DFT results

Task: estimate the r2SCAN result for monoclinic Cu2MgHfO4 in P2/m (temperature: 300).
Answer: lattice thermal conductivity along the most conductive direction at 300 K (BTE, r2SCAN) 8.40 W m-1 K-1, average LTC at 300 K excluding isotope scattering, from r2SCAN Boltzmann transport calculations 6.36 W m-1 K-1, four-phonon scattering fraction for heat-carrying modes at 300 K from the Boltzmann transport equation with r2SCAN 20.8 %, thermal-conductivity-weighted median phonon mean free path at 300 K from r2SCAN BTE calculations 14.4 nm, lattice thermal conductivity κa at 300 K from r2SCAN BTE calculations 4.07 W m-1 K-1 and phonon thermal conductivity along b at 300 K from r²SCAN Boltzmann transport calculations 6.45 W m-1 K-1

Q: What does PBEsol give for orthorhombic YB2C2 in Pbam?
A: The cell volume per atom is 10.3 Å³ per atom.

Task: estimate the r2SCAN result for rhombohedral BiCl3 in R-3c.
Answer: cell volume per atom 29.7 Å³ per atom
In experiments on BiCl3 (Pna21), the volume is 27.58 Å³/atom (diffraction).

Task: estimate the HSE06 result for trigonal SrAgAlSb2 in P3m1.
Answer: magnetic moment per atom 0.00 μB/atom

Task: estimate the Meep, on r²SCAN result for tetragonal Ta5Sn2Ge in I4/mcm.
Answer: contrast for dense lines and spaces on the mask 96.6 % and reticle-induced offset in best focus between two pitches 5.1 nm

Task: estimate the r2SCAN result for tetragonal MgGeTeO6 in P4_2nm.
Answer: shear modulus 118 GPa and Young modulus 296 GPa

Q: What does HSE06 give for RaZrO3 in Pm-3m?
A: The theoretical electronic band gap is 4.69 eV.

Task: estimate the r2SCAN result for an orthorhombic Cs2ZrBi2(110) slab in Ibam.
Answer: surface energy 0.15 J m-2

Task: estimate the r2SCAN result for Rb3NaEr2(IO3)F9 in R3m.
Answer: shear modulus 25 GPa and Young modulus 63 GPa

Task: estimate the r²SCAN, from the Fermi surface result for tetragonal Cu3Zn2Ga in P4/mmm.
Answer: mean free-carrier plasma frequency ωpl 8.57 eV

Q: What does r2SCAN give for tetragonal Cd2SnGeP4 in I-4?
A: The shear modulus is 35 GPa and the Young modulus is 89 GPa.

Q: What does HSE06 give for CaHfO3 in R-3 (temperature: 300)?
A: The lattice thermal conductivity (LTC) along the highest-LTC direction, HSE06-BTE, 300 K is 10.11 W m-1 K-1, the orientation-averaged phonon thermal conductivity at 300 K excluding phonon-isotope scattering (BTE with the HSE06 hybrid functional) is 9.33 W m-1 K-1, the HSE06-BTE ratio of four-phonon to total scattering for heat-conducting modes at T = 300 K is 3.6 %, the mean free path above which phonons carry half of the heat at 300 K (Boltzmann transport, HSE06) is 75.2 nm, the κ_lat (a axis, 300 K, HSE06 BTE) is 10.11 W m-1 K-1 and the lattice thermal conductivity along the b axis at 300 K from the Boltzmann transport equation with HSE06 is 10.11 W m-1 K-1.

Q: What does a photodiode's simulation (drift-diffusion, with HSE06's gap and carriers and r²SCAN's spectrum) give for tetragonal MgSiAs2 in P-42c (wavelength: 850, thickness: 600, diameter: 5, bias: 1.2, gap: HSE06, bands: hse06)?
A: The photodetector bandwidth is 59.95 GHz, the quantum efficiency η at λ = 850 nm is 43 %, the bandwidth-efficiency product (BEP) is 25.92 GHz and the photocurrent density at saturation is 19055.7 A/cm².

Q: What does r²SCAN+rVV10 give for orthorhombic NaZnMoO4(OH) in Pnma?
A: The shear modulus is 24 GPa and the Young modulus is 65 GPa.

Task: estimate the Boltzmann equation in PET-MAD, on a structure that the potential relaxed and DFT didn't result for MgZnS2 in P-4m2 (temperature: 300).
Answer: average κL at 300 K (MLIP, BTE) 20.69 W m-1 K-1, lattice thermal conductivity along the most conductive direction at 300 K from the Boltzmann transport equation with a machine-learned potential 22.46 W m-1 K-1, LTC in the most thermally resistive direction at 300 K from the phonon Boltzmann equation with MLIP force constants 17.16 W m-1 K-1, ratio of maximum to minimum directional lattice thermal conductivity at 300 K from the Boltzmann transport equation with a machine learning interatomic potential 1.31, κL,avg (300 K, isotopically pure, BTE, MLIP) 21.93 W m-1 K-1 and mean frequency-normalised phonon linewidth at 300 K from MLIP-based Boltzmann transport 0.83 %

Q: What does perturbation theory (r²SCAN) give for tetragonal NaMgSb in P4/nmm (temperature: 900, bands: hse06, carriers: holes, doping: 19)?
A: The high-frequency dielectric constant used as input to AMSET is 7.7.

Q: What does r²SCAN+rVV10 give for an orthorhombic ZnSe2O5(111) slab in Pbcn (remark: perhaps lowered by a distortion)?
A: The surface energy is 0.50 J m-2.

Q: What does HSE06, on the structure from r²SCAN+U, of the electrons alone, at long wavelengths give for triclinic Fe9O10 in P-1?
A: The birefringence Δn is 0.308 and the refractive index n is 2.392.

Task: estimate the r2SCAN result for a hexagonal VPt3(10-10) slab in P6_3/mmc.
Answer: work function 5.26 eV

Task: estimate the r2SCAN result for WSe2 in P-6m2.
Answer: theoretical Kane parameter Ep for the transition across the lowest direct bandgap 3.52 eV

Task: estimate the LDA result for monoclinic Na2BaGaAlO2N2 in P2/m.
Answer: shear modulus 56 GPa and Young modulus 142 GPa

Task: estimate the r2SCAN result for a tetragonal RuP4(113) slab in P4_12_12 (remark: may be polar).
Answer: surface energy 1.34 J m-2

Q: What does r2SCAN give for Mg6NbO8 in Pmma?
A: The E_hull (compound itself excluded from the hull) is 53 meV/atom.

Q: What does r²SCAN+U give for monoclinic Ba6Fe4Ga2Si3O21 in P2?
A: The mass density is 4.69 g/cm^3 and the E_hull (compound itself excluded from the hull) is 37 meV/atom.

Q: What does Boltzmann equation in r²SCAN give for La6IrO12 in R-3?
A: The off-diagonal fraction κOD/κL at 300 K (BTE, r2SCAN) is 9.35 % and the mean phonon Γ/ω at 300 K (r2SCAN BTE) is 2.47 %.

Q: What does r2SCAN give for orthorhombic PtSi2 in Cmce?
A: The mass density is 8.97 g/cm^3, the E_hull (compound itself excluded from the hull) is 58 meV/atom, the cohesive energy per atom is 5.40 eV/atom and the N(EF) is 0.18 per eV per atom.

Q: What does r²SCAN+rVV10 give for monoclinic NiPtP4 in P2_1/c?
A: The mass density is 7.20 g/cm^3, the E_hull (compound itself excluded from the hull) is 24 meV/atom and the cohesive energy per atom is 4.80 eV/atom.

Q: What does an optimally tuned hybrid with spin-orbit coupling give for tetragonal NaCuAl2Te4 in I-4?
A: The theoretical electronic band gap is 2.67 eV.

Q: What does r²SCAN+U give for delafossite CuGaO2 in R-3m?
A: The bulk modulus B0 is 172 GPa.
Experiment gives it a bulk modulus of 202 GPa (delafossite, powder).

Q: What does r2SCAN give for an orthorhombic WTcSiP(110) slab in Pmm2?
A: The surface energy is 2.31 J m-2.

Q: What does r²SCAN+rVV10 give for a hexagonal CsCu3Se3(0001) slab in P6_3/mcm?
A: The surface energy is 0.15 J m-2.

Q: What does r2SCAN give for trigonal CoCuAl3 in P3m1?
A: The shear modulus is 94 GPa and the Young modulus is 230 GPa.